Compound, Symmetry, System, experiment, Functional, Result
MgZnO2, R-3m, +2% biaxial strain in the (0001) plane, -, rigid-ion Morse (force field), average volume per atom 10 Å3/atom
Sb2Ga2P3As, "Pm, monoclinic", -, -, GGA-PBEsol, average volume per atom 26 Å3/atom
AlYN2, "P4/mmm, tetragonal", -, -, LAK, CBM effective mass 0.13 m0
Ga3P2Sb, "I-4m2, tetragonal", -1.5% (110) biaxial strain, "Ga3P2Sb (alloy, F-43m): band gap = 1.65 eV (film)", GGA-PBEsol, computed bandgap 0.4 eV
NbCoF7, "P21/m, monoclinic", -, -, PBE+U, lattice constant a 5.332 angstrom; lattice constant b 8.001 angstrom; cell parameter along the c axis 6.846 angstrom; cell angle beta (conventional cell) 112.8 deg
Ir3Pt2CoFe2, "Pmm2, orthorhombic", -2% (010) biaxial strain, -, CHGNet 0.3.0 (machine-learned potential), average volume per atom 13 Å3/atom
InGaTe2, I4/mcm, "+3.6% biaxial strain in the (001) plane, other dimensions held", -, GGA-PBE, lowest zone-center optical phonon frequency (negative if imaginary) -31.68 cm⁻¹
GeSi4C5, "R3m, rhombohedral", +3% (0001) biaxial strain, -, r2SCAN meta-GGA, computed bandgap 2.0 eV